We ran PBE on ordered NiS$_{0.5}$Se$_{0.5}$ (P$\bar{6}$m2) and found that its energy of formation is -0.24 eV/atom.
We ran PBEsol on CdZnCl4 (I-4) (-0.5% biaxial strain in the (100) plane) and found that its lattice constant c is 10.48 Å, its density is 3.201 g/cm³, its mean distance to the nearest neighbour is 2.299 Å, its shortest distance from Zn to its first shell of neighbours is 2.263 Å and its longest distance from Zn to its first shell of neighbours is 2.264 Å.
When AuMn (C2/m) is calculated with PBEsol, the density of states within about 0.4 eV of the Fermi level is 0.765 states/eV per atom and the largest spin moment on one atom is 3.462 μB. Experimentally, AuMn (body-centred tetragonal, c/a < 1, P4/mmm) has an ordered moment of 4.2 μB (for Mn).
When CGe$_{4}$Si$_{3}$Sn$_{2}$ (P3m1) is calculated with PBEsol (remark: doubtful: the k-mesh, or the interpolation on it, may be too coarse), the density of states at the Fermi level is 0.255 states/eV per atom.
When PbSi3C2Ge2 (Pm) is calculated with SevenNet-l3i5 (machine-learned potential) (remark: doubtful: it relaxed to a cell whose proportions differ from the given one's by over 8%), the bulk modulus is 101 GPa.
When Al$_{2}$CoNi (R3m) is calculated with PET-OMat-S (machine-learned potential), the shear modulus (Hill average) is 55.99 GPa, the Young's modulus (Hill average) is 146.7 GPa, the elastic constant C11 is 185.7 GPa, the elastic constant C12 is 111.4 GPa, the elastic constant C13 is 66.65 GPa and the elastic constant C33 is 306.3 GPa.
We ran LDA on ordered Sc$_{0.5}$In$_{0.5}$N (C2/m) (under biaxial strain of -0.5% in the (001) plane) and found that its energy relative to the unstrained cell is 0.723 meV/atom and its mean in-plane stress, positive in tension is -2.004 GPa.
We ran MEAM (force field) on Pd (Fm-3m) (at 5 GPa) and found that its volume is 14.4 Å³/atom. When Pd (Fm-3m) at ambient pressure is measured, the volume is 14.71 Å³/atom (diffraction).
When B4 magnesium monosulfide is calculated with PBE0@PBE, the theoretical band gap is 5.19 eV.
We ran revTPSS on CNTiZr (P4/mmm) and found that its density of states within about 0.2 eV of the Fermi level is 0.321 states/eV per atom and its mean Fermi velocity is 6.271 10⁵ m/s.
We ran PBEsol on AgAu$_{2}$Ge (P$\bar{6}$m2) and found that its mean Fermi velocity is 8.266 10⁵ m/s.
We ran r2SCAN on ordered In$_{0.5}$Ga$_{0.5}$Sb (P3m1) and found that its volume is 31.8 Å³/atom.
When Al$_{10}$TiW (P312) is calculated with PBEsol (remark: doubtful), the density of states within about 0.4 eV of the Fermi level is 0.473 states/eV per atom.
We ran optB88-vdW on Sb2Sr2CaFe2O8 (I4/mmm) and found that its net moment is 0.36 μB/atom.
When PbS$_{2}$Sn (P4/nmm) (in the unit cell of SnPbSe$_{2}$) is calculated with PET-OMAD-S (machine-learned potential) (remark: without LO-TO splitting), the top optical phonon is 240 cm-1.
When AlN (aluminium nitride) is calculated with RPBE+D3, the elastic constant C33 is 366.8 GPa and the elastic constant C44 is 111.2 GPa. When it is measured, the C33 is 389 GPa and the C44 is 118 GPa.